Computed values

- SrCaNH [R3m]: PBEsol lowest optical phonon at the zone centre (negative if imaginary) 142.7 cm⁻¹, mean electronic relative permittivity 5.660, long-wavelength refractive index (mean over directions) 2.379
- V4ZnCuC2 [P-6m2]: PET-MAD-S 1.6 (machine-learned potential) shear modulus (Hill average) 88.64 GPa, Young's modulus (Hill average) 223.8 GPa, elastic constant C11 304.1 GPa, elastic constant C12 87.37 GPa, elastic constant C13 89.42 GPa, elastic constant C33 275.3 GPa
- In4PbS3 [I4/mmm]: r2SCAN (remark: without LO-TO splitting) top optical phonon 205 cm-1
- HfVSe2Te2 [P-6m2], on the lattice of HfMoSe2Te2: optB88-vdW density of states within about 0.2 eV of the Fermi level 0.625 states/eV per atom, spin polarisation near the Fermi level 1.99 %, largest spin moment on one atom 1.155 μB
- Lu2B [R-3m], on the lattice of Gd2B: HSE06 density of states within about 0.2 eV of the Fermi level 0.696 states/eV per atom, mean Fermi velocity 3.135 10⁵ m/s
- BaIrNiCu [R3m], -0.8% biaxial strain in the (0001) plane: HISS volume 20.4 Å³/atom
- ScVF6 [Fm-3m]: LDA+U (remark: doubtful: it includes the strain energy of another functional's geometry) energy of mixing from VF3 and ScF3 in the Pm-3m structure 25.86 meV/atom
- NbTiMn4 [F-43m]: r2SCAN (remark: doubtful) density of states within about 0.2 eV of the Fermi level 0.520 states/eV per atom, spin polarisation near the Fermi level 44.81 %, shear modulus (Hill average) 94.27 GPa, Young's modulus (Hill average) 239.1 GPa, elastic constant C11 294.5 GPa, elastic constant C12 110.4 GPa
- CuGaS2 [R-3m]: DD-PBE0 calculated smallest direct gap 2.384 eV; vs observed: CuGaS2 (chalcopyrite, I-42d): band gap 2.43 eV (300 K)
- Ag2InAlS2Se2 [C2]: MVS (remark: doubtful) hole mass (harmonic mean over directions) 0.854 m_e
- GeSi5 [P2/m]: PET-OMAD-S (machine-learned potential) elastic Debye temperature 497.0 K
- SnTe3 [P4/mmm]: HSE06 lowest optical phonon at the zone centre (negative if imaginary) 25.07 cm⁻¹
- Bi2GeO5 [Cmc2_1], +1.5% biaxial strain in the (100) plane: PBEsol static permittivity 31.5
- FeSi-type RuGe: evGW@r2SCAN (remark: doubtful) calculated smallest direct gap 0.461 eV; vs observed: band gap 0.15 eV (B20 cubic, ceramic, electrical resistivity)
- K4IBrCl2F4 [Amm2], -4.5% biaxial strain in the (001) plane: HSE06 calculated smallest direct gap 3.252 eV
- Mg2GaPN4 [Pmn21], +1.6% biaxial strain in the (001) plane: r2SCAN+D3(BJ) energy relative to the unstrained cell 6.227 meV/atom, mean in-plane stress, positive in tension 5.583 GPa
- FeCu2Sn4 [I4/mmm]: r2SCAN+rVV10 volume 18.4 Å³/atom
- Sc3Tl2InTe6 [C2/m]: PET-MAD-S 1.6 (machine-learned potential) energy of formation -1.09 eV/atom
- KInS [Pnma]: r2SCAN energy of formation -0.73 eV/atom
- NbRhPtPd [I-4m2]: r2SCAN volume 15.2 Å³/atom
- ScPt2Cu [I4/mmm]: LDA (VWN) density of states within about 0.2 eV of the Fermi level 0.342 states/eV per atom, mean Fermi velocity 6.195 10⁵ m/s
- Cs2TeS2 [Cmc21]: HSE06 density 3.997 g/cm³, mean distance to the nearest neighbour 2.876 Å, lattice constant a 7.982 Å, lattice constant b 11.41 Å, lattice constant c 8.346 Å, mean distance from the Cs site to its 9 nearest neighbours 3.788 Å; vs observed: a = 7.834, b = 11.267, c = 8.23 Å (on the paper's own axes)
- MoCoAl2 [P4/mmm]: r2SCAN (remark: not the ground state; doubtful) volume 13.4 Å³/atom
- Ag2TlInI4 [P2/m]: r2SCAN+rVV10 energy of formation -0.61 eV/atom
- Hg2CuTi-type Ti2CoGa: MS2 (remark: doubtful) density of states within about 0.2 eV of the Fermi level 0.785 states/eV per atom, mean Fermi velocity 1.740 10⁵ m/s, spin polarisation near the Fermi level 95.55 %, largest spin moment on one atom 1.244 μB
- TiMoRuPt [Pmmm]: PBEsol Poisson's ratio (Hill average) 0.322, longitudinal speed of sound in a polycrystal 5.663 km/s, transverse speed of sound in a polycrystal 2.904 km/s, elastic Debye temperature 396.2 K
- HfTiSi [P4/nmm]: N12 density of states within about 0.2 eV of the Fermi level 0.843 states/eV per atom
- FrPdH2 [Cmcm]: PBEsol calculated band gap 0.00 eV
- InAl5As3Sb3 [P3m1]: HISS calculated band gap 1.45 eV
- TiWGe [P4/nmm]: r2SCAN energy of formation -0.01 eV/atom
- W2IrPt [Pmmm]: PBEsol energy of formation -0.27 eV/atom
- Si3C [R3m], at 7.5 GPa: HSE03 calculated band gap 0.00 eV